DFT results

GGA-PBE predicts that Ho<sub>3</sub>Pt<sub>3</sub>PbGe<sub>2</sub> [#189] (remark: 4f levels left out) has a theoretical bandgap of 0.00 eV. r²SCAN+rVV10 gives KCuCoSe<sub>2</sub> [#66] a mean atomic volume of 21.4 Å3/atom. HSE gives HfI<sub>2</sub>Br<sub>2</sub> [#13] a theoretical smallest valence-to-conduction band separation at the same k-point of 3.35 eV. PBE+D3 predicts that NH<sub>4</sub>P [#2] has a ρ of 1.29 g/cm³. r²SCAN+rVV10 predicts that CuCrZrSe<sub>4</sub> [#74] has a formation enthalpy of -1.01 eV atom⁻¹. a fit to the RPA's screening (on r²SCAN's bands) gives NaZnP [#129] a screening parameter μ of 1.19 Å⁻¹. HSE predicts that Bi<sub>2</sub>TeO<sub>6</sub> [#14] has a theoretical smallest valence-to-conduction band separation at the same k-point of 3.05 eV. GGA-PBE gives Cs<sub>2</sub>AgTaS<sub>4</sub> [#70] a mean atomic volume of 34.6 Å3/atom. Experiment gives it a volume of 32.40 Å³/atom (diffraction). r²SCAN gives Ti<sub>2</sub>TaRu<sub>4</sub>Si [#123] a magnetic moment per atom of 0.00 Bohr magnetons per atom. r²SCAN predicts that MnRuF<sub>6</sub> [#148] has a mean atomic volume of 13.0 Å3/atom. HSE predicts that KTcO(AsO4) [C2/c] has a largest site-resolved magnetic moment of 1.50 μ_B and a μ<sub>0M</sub> of 0.00 T. r²SCANh predicts that chalcopyrite MgSiP<sub>2</sub> [#122] has a theoretical bandgap of 2.08 eV. In experiments on it, the band gap is 2.03 eV (chalcopyrite). r²SCAN gives CaPbF<sub>6</sub> [#148] a theoretical bandgap of 4.55 eV. HSE predicts that Rb<sub>2</sub>TeO<sub>4</sub> [#82] has a theoretical smallest valence-to-conduction band separation at the same k-point of 4.87 eV. r²SCAN+U gives LaMnO<sub>3</sub> [#62] a magnetic moment per atom of 0.80 Bohr magnetons per atom. r²SCAN gives IrCuGe<sub>4</sub> [#140] a modulus of rigidity of 45 GPa and a Young's modulus E of 116 GPa.